Simulation summary

Compound  Space group  Case  expt.  Theory  Remark  Volume [Å³ per atom]
BSeCl  Amm2  +1% [010] uniaxial strain  -  r2SCAN+rVV10  -  24.2
Li2KAs  R-3m  -  -  r2SCAN0  -  23.2
Co3YB2  P6/mmm  at 5 GPa  Co3YB2 (P6/mmm) at ambient pressure: volume = 11.01 Å³/atom (diffraction)  DFT-HSE06  -  10.3
L12 Au3Ni  Pm-3m  -  -  EAM (force field)  -  15.6
Cd4SSe3  R3m  +2% equibiaxial strain in (0001)  -  DFT-r2SCAN  -  28.6
NbSnAsO6  P312  -  -  DFT-PBEsol  -  11.8
AlGaSb2  Pmc21  -  -  DFT-r2SCAN  -  29.2
GaAlIn2P2Sb2  Pm  -  -  DFT-r2SCAN  -  27.2
Pt2Fe  Immm  -  -  HSE12s  doubtful: it relaxed to a cell whose proportions differ from the given one's by over 8%  14.7
chalcopyrite ZnGeAs2  -  +1.2% equibiaxial strain in (110)  unstrained ZnGeAs2 (I-42d): volume = 22.40 Å³/atom (diffraction)  DFT (LDA)  -  22.1
Pt4AuCu  P4/mmm  -  -  r2SCAN+rVV10  -  14.8
Bi2LaO4Br  P4/mmm  +0.8% [100] uniaxial strain  -  vdW-DF3-opt1  -  18.3
InPt4Y  F-43m  -  -  DFT-HSE06  -  18.1
BaHfTe3  R-3c  -  -  DFT-HSE06  -  34.9
Se5S3  P1  -  -  rVV10  -  27.6
TiHfCN  P4mm  -  -  DFT-HSE06  -  11.0
Au3V4  P6/mmm  -  -  PET-OMat-S (machine-learned potential)  -  16.3
WSnS4  P1  -  -  r2SCAN+rVV10  -  21.0
Cd5Se2Te3  R3m  -  -  MACE-MPA-0+D3(BJ) (machine-learned potential)  -  32.6
infinite-layer CuCaO2  -  -1.6% equibiaxial strain in (110)  -  WC  -  11.3
AlAg5  P4/mmm  at 3 GPa  -  AM05  -  16.0
Mg2YPd3  P4/mmm  -  -  r2SCAN+SOC  -  17.7
SnSiGe2  Pmm2  at 4.5 GPa  -  MS0  -  23.4
SnCdPb2Te4  R3m  +2% [0001] uniaxial strain  -  DFT-PBEsol  -  31.3